trigonal MgSr2S3 (P-3m1) / TASK / calculated Eg (direct) 4.678 eV
rhombohedral Al4InP3As2 (R3m), under 1.5 GPa pressure / hybrid DFT (HSE06) / calculated Eg (direct) 2.674 eV
tetragonal GeSi3 (P-4m2), under biaxial strain of +1.5% in the (001) plane, other dimensions fixed / hybrid DFT (HSE06) / calculated Eg (direct) 1.160 eV
rhombohedral InScN2 (R3m), +1.5% uniaxial deformation along [0001] / GW (G0W0@HSE06) / calculated Eg (direct) 2.410 eV
Ag2InGaSe2Te2 (C2), +2% biaxial strain in the (001) plane / PBEsol+D3(BJ) (remark: doubtful: the gap is so narrow that the bands may be crossed or inverted) / calculated Eg (direct) 0.127 eV
monoclinic SnHgLi2SeTe3 (Cm) / DFT (r2SCAN) / calculated Eg (direct) 0.838 eV
orthorhombic Ga4In2PAs5 (Pmm2) / evGW0@PBEsol / calculated Eg (direct) 0.946 eV
tetragonal PtS, [110]–[001] shear strain: +1.5% / revPBE0 / calculated Eg (direct) 2.523 eV [observed: unstrained PtS (P42/mmc): optical gap 0.8 eV (298 K)]
monoclinic Sn2Pb2Se2STe (Cm), (001)-plane biaxial strain: +2% / DD-r2SCANH / calculated Eg (direct) 0.642 eV
alpha-cristobalite GeO2 (P41212), +1% biaxial strain in the (110) plane / r2SCAN+D3(BJ)-ATM / calculated Eg (direct) 4.203 eV [observed: unstrained GeO2 (rutile, P42/mnm): band gap 4.68 eV]
Ga2Al3P4As (Imm2), at 8 GPa / RS-DDH / calculated Eg (direct) 2.153 eV
rhombohedral BiTeF (R-3m) / DFT-PBEsol / calculated Eg (direct) 1.087 eV
LaGaSe2 (P21) / HISS+SOC / calculated Eg (direct) 1.507 eV / VRH shear modulus G 36.48 GPa / E_Hill 90.03 GPa / Voigt-Reuss-Hill Poisson ratio ν_VRH 0.234 / speed of sound (longitudinal, polycrystalline) 4.157 km s⁻¹ / speed of sound (shear waves, polycrystal) 2.450 km s⁻¹
monoclinic HgZnCd2Be2S6 (Cm), [100]–[010] shear strain: +2.25% / hybrid DFT (HSE06) / calculated Eg (direct) 2.354 eV
Bi2O3 (R-3c) / LAK / calculated Eg (direct) 3.257 eV [observed: Bi2O3 (β, tetragonal, P-421c): band gap 2.58 eV]
rhombohedral AlScCO (R-3m) / DFT (r2SCAN) / calculated Eg (direct) 1.471 eV
hexagonal Ga2TeSe (P-6m2), +2.4% uniaxial deformation along [11-20] / GW (G0W0@r2SCAN) / calculated Eg (direct) 1.071 eV [observed: GaTe0.5Se0.5 (alloy, monoclinic, C2/m): band gap 1.8 eV (nanostructure, photoluminescence)]
monoclinic GaOCl (P21/m) / DD-PBE0 / calculated Eg (direct) 5.276 eV
trigonal AlInScN3 (P3m1), (0001)-plane biaxial strain: +2% / hybrid DFT (HSE06) / calculated Eg (direct) 3.445 eV / strain-induced change in total energy 13.11 meV/atom / average in-plane stress (tensile positive) 9.798 GPa
hexagonal ZnMgI2 (P63/mmc), in the unit cell of MgHgI2 / WC / calculated Eg (direct) 2.430 eV
CdMg2STe2 (C222) / HISS / calculated Eg (direct) 1.843 eV / hole effective mass (harmonic mean over directions) 0.442 mₑ
AgInSSe (I212121) / GW (G0W0@r2SCAN) / calculated Eg (direct) 1.052 eV
monoclinic AsTaO4 (Cm) / hybrid DFT (HSE06) / calculated Eg (direct) 4.227 eV
Te2Se (R3m), at 0.5 GPa / HSE06+D3(BJ) / calculated Eg (direct) 0.907 eV
K2PoI6 (I4/m) / DFT (r2SCAN) / calculated Eg (direct) 2.256 eV
trigonal TiSiC2 (P3m1), uniaxial strain ∥ [0001]: -3%, transverse dimensions constant / hybrid DFT (HSE06) / calculated Eg (direct) 1.730 eV / strain-induced change in total energy 7.619 meV/atom / uniaxial stress σ (positive in tension) -6.363 GPa
rhombohedral AgAl2Sc3Se8 (R3m) / BEEF-vdW / calculated Eg (direct) 0.504 eV
monoclinic Na2RbSbSeS3 (Cm) / hybrid DFT (HSE06) / calculated Eg (direct) 3.155 eV
rhombohedral Ag2ScNaCl6 (R3), (0001)-plane biaxial strain: -0.75% / hybrid DFT (HSE06) / calculated Eg (direct) 4.388 eV
trigonal ZnCdS2 (P3m1) / hybrid DFT (HSE06) / calculated Eg (direct) 2.321 eV
cubic Ga3InSb4 (P-43m) / DFT (r2SCAN) (remark: doubtful: the gap is so narrow that the bands may be crossed or inverted) / calculated Eg (direct) 0.105 eV [observed: Ga0.75In0.25Sb (alloy, F-43m): band gap 0.5 eV (polycrystal, 300 K, electrical and optical)]
rhombohedral Ba2SbCl (R-3m) / PBE0@PBE / calculated Eg (direct) 2.182 eV